With r2SCAN, we obtain for Sr4In2Zn6Sn3Ge5 (space group Fmm2) (+1.5% biaxial strain in the (001) plane) a cell volume per atom of 23.6 Å³ per atom.

With r2SCAN, we obtain for Ru2Mo3V4 (space group P-3m1, No. 164) (2 GPa) a cell volume per atom of 13.9 Å³ per atom.

With rigid-ion Morse (force field), we obtain for TiMg2O4 (space group Imma, No. 74) ((010) plane strained biaxially by -2.4%) a cell volume per atom of 10.6 Å³ per atom.

With PBEsol, we obtain for BaCa5O6 (space group C2/m) (+3% biaxial strain in the (001) plane) a cell volume per atom of 15.4 Å³ per atom.

With MACE-MPA-0 (machine-learned potential), we obtain for GdOH (space group R-3m, No. 166) a cell volume per atom of 13.3 Å³ per atom.

With HSE06, we obtain for SnCr4 (space group I4/m, No. 87) a cell volume per atom of 12.8 Å³ per atom.

With r2SCAN, we obtain for AgZrLaN (space group Cmcm, No. 63) ((100) plane strained biaxially by +2%) a cell volume per atom of 20.1 Å³ per atom.

As measured, unstrained AgGaTe2 (I-42d) has a volume of 29.51 Å³/atom (diffraction). Calculations on AgGaTe2 (space group I-42d) (-1% uniaxial strain along [110]) with r2SCAN yield a cell volume per atom of 30.5 Å³ per atom.

With PET-OMAD-S (machine-learned potential), we obtain for PbTi3 (space group I4/mmm, No. 139) a cell volume per atom of 18.0 Å³ per atom.

Calculations on BiRuCa2O6 (space group C2/m, No. 12) with PBEsol yield a cell volume per atom of 13.3 Å³ per atom.

With rev-vdW-DF2, we obtain for Hf3SSe2Te3 (space group P3m1) a cell volume per atom of 26.8 Å³ per atom.

Calculations on Ga7N2As3Sb2 (space group R3m) (at 1 GPa) with PET-OMAD-S (machine-learned potential) yield a cell volume per atom of 20.5 Å³ per atom.

With r2SCAN, we obtain for Ni9GeSb2 (space group P4/mmm, No. 123) (under uniaxial strain of -3% in the [001] direction) a cell volume per atom of 12.0 Å³ per atom.

With GFN1-xTB (tight binding), we obtain for Sn3Ge2Si7 (space group P3m1, No. 156) ((11-20) plane strained biaxially by +1%) a cell volume per atom of 25.0 Å³ per atom.

Calculations on InAl3P2As2 (space group R3m) with GAM yield a cell volume per atom of 23.6 Å³ per atom.

Calculations on Ga4Al4Se7S (space group P3m1) (at 4.5 GPa) with r²SCAN+D3(BJ) yield a cell volume per atom of 21.9 Å³ per atom.

Calculations on AlAsSiS (space group P3m1, No. 156) with PBEsol+D3(BJ) yield a cell volume per atom of 21.1 Å³ per atom.

Calculations on ordered Al0.25Ga0.75As0.25Sb0.75 (space group P3m1, No. 156) ((0001) plane strained biaxially by -1%) with PBEsol yield a cell volume per atom of 26.8 Å³ per atom.

With SevenNet-l3i5 (machine-learned potential), we obtain for BaY2S2 (space group I4/mmm) (remark: doubtful: it relaxed to a cell whose proportions differ from the given one's by over 8%) a cell volume per atom of 27.7 Å³ per atom.

With HSE06, we obtain for RuIr5Ta2Ge4 (space group I4/mmm, No. 139) a cell volume per atom of 14.5 Å³ per atom.

With optB88-vdW, we obtain for shandite-type Pb2Rh3S2 ((0001) plane strained biaxially by -0.8%) a cell volume per atom of 19.7 Å³ per atom.

With rVV10, we obtain for SiCl2F3I (space group Cmce, No. 64) (0.5 GPa) a cell volume per atom of 21.7 Å³ per atom.

With HSEsol, we obtain for Sn2Sc6As (space group P-62m, No. 189) a cell volume per atom of 21.6 Å³ per atom.

Calculations on W3GaC2 (space group P63/mmc) with PET-OMat-S (machine-learned potential) yield a cell volume per atom of 12.6 Å³ per atom.